Computed values

* LaSbS3 [P21/c]: r2SCAN+rVV10 shear modulus 17 GPa, Young's modulus of elasticity 43 GPa
* monoclinic NaMgZnBeScSe<sub>5</sub> [Pm, No. 6]: DFT-r2SCAN calculated density 4.35 g/cm^3, E<sub>compound</sub> − E<sub>competing</sub> phases 48 meV atom⁻¹, atomisation energy per atom 3.81 eV atom⁻¹
* triclinic La<sub>5</sub>Sc<sub>3</sub>Ti<sub>3</sub>O<sub>18</sub> (001) [P-1, No. 2]: DFT-r2SCAN γ<sub>surf</sub> 1.28 J/m2
* tetragonal Li<sub>2</sub>Mg<sub>2</sub>Sb<sub>2</sub>H [P-42m, No. 111], treated as non-magnetic: r2SCAN+rVV10 formation energy per atom -0.56 eV atom⁻¹
* monoclinic La<sub>2</sub>TiN<sub>3</sub> [C2/c, No. 15]: DFT-r2SCAN B<sub>0</sub> 126 GPa
* alpha-strontium manganite [P6<sub>3</sub>/mmc, No. 194]: DFT-r2SCAN highest magnetic moment on any atom 2.38 μ_B, saturation magnetization 0.00 T, lowest energy among non-FM spin configurations, referenced to FM -105 meV per magnetic atom; vs experimental value: SrMnO3 (cubic, Pm-3m): ordered moment 2.6 μB (for Mn, 77 K)
* monoclinic BaAg<sub>2</sub>SiSeS<sub>3</sub> [Cm, No. 8]: r2SCAN+rVV10 calculated density 4.94 g/cm^3, E<sub>compound</sub> − E<sub>competing</sub> phases 9 meV atom⁻¹, atomisation energy per atom 4.19 eV atom⁻¹
* hexagonal Zr<sub>2</sub>O [P6<sub>3</sub>/mmc, No. 194]: DFT-r2SCAN computed band gap 0.00 eV
* tetragonal U<sub>5</sub>Ge<sub>3</sub> [I4/mcm, No. 140]: DFT-PBEsol V/N 19.9 A^3/atom; vs experimental value: U5Ge3 (P63/mcm): volume 23.05 Å³/atom (diffraction)
* wurtzite-derived beryllium silicon nitride: DFT-r2SCAN m*<sub>DOS</sub>,e 0.78 m_e, hole density-of-states effective mass 2.50 m_e, smallest splitting between the lowest and next conduction bands near the conduction band minimum 0.22 eV, effective electron mass m<sub>n</sub>* in the direction of lowest mass 0.36 m_e, maximum directional electron effective mass 0.60 m_e, absolute CBM offset between spin channels 0.00 eV
* TmCo4Sn6 [I-42m]: DFT-r2SCAN lowest antisite pair formation energy 1.42 eV
* Mn4RuSiB2 [I4/mcm], (213) surface: DFT-r2SCAN γ<sub>surf</sub> 2.19 J/m2